formula & symmetry & expt. & method & calculated energy band gap [eV] \\
\hline
MgPdSe2 & P42/mmc & - & DFT (r2SCAN) & 0.37 \\
CsRbNa$_{2}$TiO$_{4}$ & Ima2, No. 46 & - & r2SCAN+rVV10 & 4.09 \\
bixbyite Ga$_{2}$O$_{3}$ & - & Ga2O3 (β, C2/m): band gap = 4.85 eV & r2SCAN+U & 3.25 \\
Mn2InSbO6 & P1 & - & r2SCAN+U & 1.11 \\
Ga$_{4}$Al$_{2}$O$_{7}$ & Cmc2$_{1}$, No. 36 & - & hybrid DFT (HSE06) & 4.17 \\
Cs$_{2}$GeO$_{3}$ & Cmcm, No. 63 & - & hybrid DFT (HSE06) & 4.55 \\
K$_{3}$LaF$_{6}$ & P2$_{1}$/c, No. 14 & - & hybrid DFT (HSE06) & 8.36 \\
pseudobrookite Sc$_{2}$TiO$_{5}$ & - & - & hybrid DFT (HSE06) & 4.93 \\
Pb$_{2}$UO$_{5}$ & Immm, No. 71 & - & HSE06+D3 & 3.17 \\
Al3(NH)(NH2)N2 & P21 & - & hybrid DFT (HSE06) & 4.87 \\
LaBiOS$_{2}$ & P2$_{1}$/m, No. 11 & LaBiOS2 (layered BiS2-type, P4/nmm): band gap = 1.1 eV (ceramic, 300 K, ultraviolet photoemission) & hybrid DFT (HSE06) & 1.28 \\
Hf$_{3}$GeO$_{2}$(AsO$_{4}$)$_{4}$ & Cm, No. 8 & - & DFT (r2SCAN) & 3.62 \\